STeTl (P1) (+2.25% (001) biaxial strain) was studied in MACE-MPA-0 (machine-learned potential), where its volume equals 33.9 Å³/atom. Within SevenNet-0 (machine-learned potential), Nb9Fe2Ru (C2/m) (-1% biaxial strain in the (001) plane) is found to have a volume of 16.8 Å³/atom. Within r2SCAN meta-GGA, tetragonal SrSnO3 (I4/mcm) is found to have a volume of 13.2 Å³/atom. In the lab, SrSnO3 (Pnma) shows a volume of 13.07 Å³/atom (diffraction). Within rSCAN, CsScS2 (R-3m) is found to have a volume of 25.9 Å³/atom.